Simulation summary

Formula  Space group  Case  Theory  Remark  Result  experimental value
In4Se3  Pnnm  -  HSEsol  -  magnetic moment per atom 0.00 μ_B/atom  -
Sr2PO3N  Pnma  -  r2SCAN+rVV10  -  cell volume per atom 13.8 Å³ per atom  -
TiTa2Mo  Immm  -  r²SCAN  -  ω_log (r2SCAN) 16.5 meV; intrinsic London penetration depth calculated with r²SCAN 43 nm; ξ_clean (r²SCAN) 97 nm; superconducting gap variation over the Fermi surface (r2SCAN) 41 %; λ⟨ω²⟩ (r2SCAN) 239 meV²  -
Hg2CdSeS2  Cmc21  gap: HSE06, wavelength: 2000, height: 310  r2SCAN+rVV10 with the gap of HSE06, with independent particles  -  maximum refractive index over all polarization directions at a wavelength of 2000 nm 2.88  -
Gd2Co3Ga9  Cmcm  -  r²SCAN  -  crystal density 8.53 g/cm^3; ΔE vs. competing phases 1 meV per atom; cohesive energy Ec 3.85 eV per atom; N(EF) 0.35 per eV per atom  -
LaGaSe2  R-3m  temperature: 300, bands: hse06, carriers: electrons, doping: 19  strained cells' levels (r2SCAN, without spin-orbit coupling)  -  conduction-band deformation potential 3.1 eV  -
BiSc(PO4)2  I-4m2  -  HSE06  -  calculated smallest valence-to-conduction band separation at the same k-point 4.87 eV; calculated SOC-corrected band gap 4.77 eV; crystal density 5.18 g/cm^3; ΔE vs. competing phases 67 meV per atom  -
Mg2AuGa3  P3m1  -  r²SCAN  -  crystal density 6.78 g/cm^3; ΔE vs. competing phases 34 meV per atom; cohesive energy Ec 2.82 eV per atom; N(EF) 0.37 per eV per atom  -
Cu2CdSiSeS3  Cm  -  r2SCANh  without LO-TO splitting  highest phonon wavenumber at q = 0 (without LO–TO splitting) 506 cm⁻¹  -
chalcopyrite CdGeP2  I-42d  -  an optimally tuned hybrid (PBE-based)  -  tuned short-range exact-exchange mixing parameter 19.5 %; ⟨r²⟩ − ⟨r⟩² of the Wannier function used for tuning 3.75 Å²  -
BaDyCuTe3  Cmcm  -  DD-RSH-CAM  4f levels left out  calculated Eg^dir − Eg (DD-RSH-CAM) 0.29 eV  -
Bi2S3  Pnma  -  HSE06+D3  -  cell volume per atom 23.6 Å³ per atom  volume 25.11 Å³/atom (diffraction)
CuNi3O6  Cmmm  double counting: fixed, bands: r2scan, kelvin: 600, wavelength: 5000  r2SCAN+DMFT at 600 K with no U on the anions and a fixed double counting, paramagnetic, from the conductivity under 0.5 eV  -  DMFT plasma frequency from the optical conductivity below 0.5 eV 2.11 eV  -
Zn3Al2Te6  C2  temperature: 900, bands: hse06, carriers: electrons, doping: 19  r2SCAN's bands fitted to HSE06's (with spin-orbit coupling)  -  HSE06+SOC band gap of the bands used 2.19 eV  -
MgCd2Se2S  Cmc21  bands: hse06, direction: fastest, kelvin: 300, field: 100, length: 50, alpha: 1.4  ensemble Monte Carlo (on r2SCAN's valleys corrected by HSE06, with an input set by hand)  with an input chosen by hand  maximum electron drift velocity 1.61 10⁷ cm/s; electric field to reach 90% of the maximum electron drift velocity 50 kV/cm; electric field at peak electron drift velocity 70 kV/cm; relative decrease in electron velocity between the peak-velocity field and twice that field 29 %; electron vd (100 kV/cm) 1.44 10⁷ cm/s; electron ⟨E⟩ at 100 kV/cm 0.627 eV  -
Zr4GeSb3  Pm-3m  -  r²SCAN  -  heat of formation -0.69 eV per atom  -
Sn5Te6  C2/m  temperature: 300  r²SCAN  without scattering by electrons; metallic, and in good metals electrons carry most of the heat; the lattice part leaves out scattering by electrons, so may be too high  r2SCAN Boltzmann-transport lattice thermal conductivity κl along the best-conducting direction at room temperature 1.40 W m-1 K-1; lattice contribution to the thermal conductivity at room temperature (directional average, single isotope per element, r2SCAN + BTE) 1.12 W m-1 K-1; lattice thermal conductivity along the a axis at room temperature from the Boltzmann transport equation with r2SCAN 1.22 W m-1 K-1; component of the lattice thermal conductivity tensor along b at room temperature (DFT-r2SCAN, BTE) 1.02 W m-1 K-1; lattice thermal conductivity κL in the c direction at room temperature from the phonon BTE with the r2SCAN functional 1.27 W m-1 K-1  -
sphalerite-type CdSe  -  -  HSE06  -  calculated smallest valence-to-conduction band separation at the same k-point 1.47 eV; calculated SOC-corrected band gap 1.34 eV; crystal density 5.48 g/cm^3; ΔE vs. competing phases -432 meV per atom  band gap 1.7 eV (zincblende, 300 K), density 5.674 g/cm³ (sphalerite)
Sc3CO2  Immm  -  r²SCAN  -  cell volume per atom 11.6 Å³ per atom  -
Hg3ZnTe4  I-42m  -  HSE06  -  cell volume per atom 33.6 Å³ per atom  -
Hg7In  Fm-3m  -  r²SCAN  -  shear modulus μ 4 GPa; Young's modulus E 11 GPa  -
Fe3GaSi2  P4/mmm  double counting: fixed, bands: r2scan, kelvin: 600  r2SCAN+DMFT at 600 K with a fixed double counting  with mostly assumed scattering  paramagnetic-state electron thermal conductivity at 600 K from dynamical mean-field theory 37.9 W m-1 K-1  -
Mg4Te3S  Pmm2  (101) surface  r2SCAN+rVV10  -  surface energy σ 0.62 J/m²  -
Sr3P4  Fdd2  temperature: 900, bands: hse06, carriers: holes, doping: 19  AMSET without the carriers' screening of phonons (r2SCAN's bands fitted to HSE06's, with spin-orbit coupling)  -  Seebeck coefficient calculated with AMSET at 900 K and a hole concentration of 10¹⁹ cm⁻³ 570 μV K⁻¹; peak thermoelectric power factor (PF) for holes calculated with AMSET at 900 K 5.6 μW/(cm K²); p-type PF_max (AMSET, best axis, 900 K) 8.1 μW/(cm K²); p-type power factor anisotropy at 900 K (AMSET, best-axis peak over worst-axis value at the same doping) 2.2; peak p-type ZT at 900 K with an assumed lattice thermal conductivity 0.45  -
TiV15O24  P1  -  r2SCAN+U  -  cell volume per atom 10.2 Å³ per atom  -
Fe2Co2Al  R-3m  -  r2SCAN+DMFT at 600 K with a fixed double counting, paramagnetic, from the conductivity under 0.5 eV  -  DMFT plasma frequency from the optical conductivity below 0.5 eV 4.13 eV  -
LaYCu10  Pmmm  -  r²SCAN  -  width of the hyperbolic energy window 0.00 eV; C* value in CIELAB colour space 8; L* 79.1; a* (CIE 1976 L*a*b*) 4; CIE 1976 colour parameter b* 7; lowest principal plasma energy 3.87 eV  -
C15 HfFe2  Fd-3m  -  phonons alone in PBEsol, with the spins held in order, at 300 K  -  resistivity due to electron-phonon scattering at room temperature 19.90 μΩ-cm; phonon-limited electron mean free path at room temperature 6.0 nm  -
Cs5ReO6  C2/m  -  rev-vdW-DF2  -  calculated electronic band gap 2.32 eV  -
CdGeAsP  I212121  -  HSE06  -  calculated smallest valence-to-conduction band separation at the same k-point 1.05 eV; calculated SOC-corrected band gap 1.02 eV  -
NaPaO3  Pm-3m  -  r²SCAN  -  magnetic moment per atom 0.00 μ_B/atom  -
gamma-Ba4Ta2O9  P63/m  (0001) surface  r²SCAN  -  surface energy σ 0.68 J/m²  -